formula & space group & system & experiment & method & remark & result \\
\hline
Mg2CdHgTe4 & I-4 & P substituting for Te, 1 in 16 & - & WC & doubtful: it includes the strain energy of another functional's geometry & ΔE_sub 1.41 eV \\
AgAuC4N4 & P2/c & arsenic-on-nitrogen substitution (As_N) (site 2 of 2), substitution level 1/16 & - & MS0 & doubtful: it includes the strain energy of another functional's geometry & ΔE_sub 2.24 eV \\
Au2Sn & I4/mmm & (101) surface, 13.6 Å film & - & r2SCAN & - & vacuum work function 4.38 eV \\
Ga3AlPSb3 & P3m1 & - & - & HSE06 & - & V/N 26.6 Å^3/atom \\
cadmium germanium nitride & I-42d & gallium-on-cadmium substitution (Ga_Cd), substitution level 1/10 & - & PBEsol & - & calculated largest gap near E_F 0.750 eV; calculated occupied-unoccupied gap 0.000 eV \\
FeCoZn & I4mm & (100) surface, 11.4 Å film & - & HSE06 & - & calculated band-gap energy 0.00 eV \\
nickel zirconium germanide Ni2Zr3Ge4 & C2/m & - & - & PET-OMat-S (machine-learned potential) & - & shear modulus (VRH average) 64.53 GPa; VRH Young's modulus 167.5 GPa; Poisson's ratio (Voigt–Reuss–Hill average) 0.298; polycrystalline longitudinal elastic wave velocity v_l 5.457 km/s; v_t (polycrystal) 2.929 km/s; θ_D^el 380.8 K \\
(100) intermetallic Zr2Co2Sn surface & Cmmm & t_film = 5.8 Å & - & HSE06 & - & vacuum work function 3.88 eV \\
intermetallic Nb2Sn & I4/mmm & neutral niobium monovacancy (V_Nb), 27-atom supercell & - & r2SCAN+D3(BJ)-ATM+SOC & - & mean density of states in a window of roughly ±0.4 eV centred on E_F 0.547 states/eV per atom \\
InGa4As4Sb & Cm & neutral In-on-As antisite (site 2 of 4), 30-atom cell & - & r2SCAN & - & calculated largest gap near E_F 0.223 eV; calculated occupied-unoccupied gap 0.000 eV \\
(11-20) CsGeBiBr6 surface & P312 & t_film = 3.6 Å & - & PBEsol & - & E_vac − E_CBM 3.64 eV \\
indium manganese zirconium sulfide In2MnZr2S6 & C2/m & zinc-on-indium substitution (Zn_In), substitution level 1/6 & - & r2SCAN+rVV10 & not the ground state; doubtful: it includes the strain energy of another functional's geometry & ΔE_sub 1.10 eV \\
intermetallic MoAl5 & R-3c & indium-on-molybdenum substitution (In_Mo), substitution level 1/8 & - & rev-vdW-DF2 & doubtful: it includes the strain energy of another functional's geometry & ΔE_sub 3.67 eV \\
(10-11) intermetallic PtNi2Sn4 surface & R-3m & t_film = 10.7 Å & - & HSE06 & - & vacuum work function 4.48 eV \\
intermetallic Rh3Cu & I4/mmm & - & - & r2SCAN & - & a-axis lattice constant 3.748 Å; c lattice constant 15.13 Å \\
copper(II) molybdate-III & P-1 & - & - & TASK & not the ground state & largest local magnetic moment (spin contribution) 0.662 μ_B \\
(010) Bi2Sr2O2S3 surface & C2/m & t_film = 5.9 Å & - & PBEsol & doubtful: the gap is so narrow that the bands may be crossed or inverted & calculated minimum direct band gap 0.193 eV \\
cesium rhodium nickel sulfide Cs2Rh2NiS4 & Fmmm & (110) surface plane, t_film = 5.1 Å & - & PBEsol+DMFT & - & largest long-lived d-shell local moment in the paramagnetic state 0.430 μ_B; largest unscreened (instantaneous) d-shell local moment 1.273 μ_B \\
KCoCl3 & - & (10-10) film, about 12 Å thick (on the ordered crystal's own axes), with Cs for the outermost K & - & HSE06 & - & magnetic moment 0.60 μB per atom \\
In4AlAs5 & I-4 & (100) surface, 9.5 Å film & - & HSE06 & - & ionization potential 4.91 eV \\
alpha-lithium iodate & - & - & volume 13.44 Å³/atom (diffraction) & SevenNet-0 (machine-learned potential) & - & V/N 13.9 Å^3/atom \\
Pb3Zn2S5 & C2/m & (010) surface, 8.2 Å film & - & rev-vdW-DF2 & - & E_vac − E_CBM 3.68 eV \\
(10-10) intermetallic TaMo7 surface & R-3m & t_film = 5.1 Å & - & HSE06 & - & mean density of states in a window of roughly ±0.2 eV centred on E_F 0.687 states/eV per atom \\
barium zirconium titanium oxide Ba3Zr2TiO9 & P-3m1 & neutral oxygen monovacancy (V_O) (next to 2 Zr), 30-atom supercell & - & r2SCAN+D3(BJ) & doubtful: the moment doesn't fit the electron count, so bands are partly filled on this k-mesh & total spin moment m_s of the cell 1.475 μ_B; largest local magnetic moment (spin contribution) 0.190 μ_B \\
gallium aluminum arsenide Ga2AlAs3 & C2 & (100) surface plane, t_film = 12.0 Å & - & LDA & - & calculated band-gap energy 0.85 eV \\
intermetallic Ta3Mo & Imma & - & - & PBEsol & - & mean density of states in a window of roughly ±0.2 eV centred on E_F 1.009 states/eV per atom \\
magnesium cadmium sulfide MgCd4S5 & R3m & (11-20) surface plane, t_film = 6.2 Å & - & EV93 & - & E_vac − E_CBM 3.32 eV \\
MnFe4Al3 & P4/mmm & Cd substituting for Al (8-fold site), 1 in 12 & - & PBEsol & - & largest local magnetic moment (spin contribution) 1.737 μ_B \\
intermetallic UPdIn & P-62m & - & a = 7.414 Å (Fe2P type) & PBEsol & - & a-axis lattice constant 7.163 Å; c lattice constant 4.223 Å; theoretical density 12.19 g/cc; average nearest-neighbor distance 2.835 Å; shortest interatomic distance 2.747 Å \\
hafnium gallium nitride Hf10Ga6N & P-31m & (10-11) surface plane, t_film = 8.7 Å & - & r2SCAN & - & vacuum work function 3.60 eV \\
zirconium titanium arsenide Zr3TiAs4 & P3m1 & neutral zirconium monovacancy (V_Zr) (site 2 of 3), 32-atom cell, chemical potentials of the pure elements & - & vdW-DF-cx & doubtful: it includes the strain energy of another functional's geometry & energy of formation 3.00 eV \\
ZnCdGe2O6 & C2/c & - & - & BLYP & - & calculated minimum direct band gap 1.886 eV \\